Volume, by material and method

antiperovskite Mn3IrN (Pm-3m)
- calculated, DFT (r2SCAN): 12.14 Å³/atom
- experiment: 11.98 Å³/atom (diffraction)

K2CoCl4 (P21/c)
- calculated, r2SCAN+U+rVV10: 27.33 Å³/atom
- experiment: 28.35 Å³/atom (diffraction)

NaLuS2 (R-3m)
- calculated, DFT (r2SCAN): 21.6 Å³/atom
- calculated, DFT (PBEsol): 21.16 Å³/atom
- calculated, DFT-LDA: 20.27 Å³/atom
- experiment: 21.49 Å³/atom (293 K, diffraction)
- experiment: 21.69 Å³/atom (300 K, diffraction)

TiFeSn (F-43m)
- calculated, DFT (r2SCAN): 18.75 Å³/atom
- calculated, PET-OMat-S (machine-learned potential): 18.1 Å³/atom
- calculated, DFT (PBE): 18.34 Å³/atom
- experiment: 21.14 Å³/atom (diffraction)

C2H12N2O7P2 (P-1)
- calculated, r2SCAN+rVV10: 8.59 Å³/atom
- experiment: 8.93 Å³/atom (diffraction)

SrNi10P6 (Cmce)
- calculated, DFT (r2SCAN): 12.99 Å³/atom
- experiment: 13.43 Å³/atom (diffraction)

CuCdF4 (I4/mcm)
- calculated, PBEsol+U: 12.15 Å³/atom
- calculated, DFT (PBE): 12.89 Å³/atom
- calculated, r2SCAN+U: 12.17 Å³/atom
- experiment: 12.21 Å³/atom (293 K, diffraction)

Ba2Ge (Pnma)
- calculated, hybrid DFT (HSE06): 39.33 Å³/atom
- calculated, DFT (r2SCAN): 39.04 Å³/atom
- calculated, DFT (PBE): 39.87 Å³/atom
- experiment: 38.42 Å³/atom (diffraction)

C5H5BF4KNO (Pbcm)
- calculated, r2SCAN+rVV10: 11.08 Å³/atom
- experiment: 11.51 Å³/atom (98 K, diffraction)

C6H8N4S (C2/c)
- calculated, r2SCAN+rVV10: 9.33 Å³/atom
- experiment: 9.95 Å³/atom (293 K, diffraction)

LiCu2BP2O8(OH)2 (C2/c)
- calculated, r2SCAN+U: 9.65 Å³/atom
- calculated, DFT (r2SCAN): 9.67 Å³/atom
- experiment: 9.64 Å³/atom (296 K, diffraction)

ThNi (Pnma)
- calculated, DFT (PBE): 21.63 Å³/atom
- calculated, DFT (r2SCAN): 21.42 Å³/atom
- calculated, DFT (PBEsol): 20.49 Å³/atom
- experiment: 21.84 Å³/atom (diffraction)
- experiment: 21.61 Å³/atom (diffraction)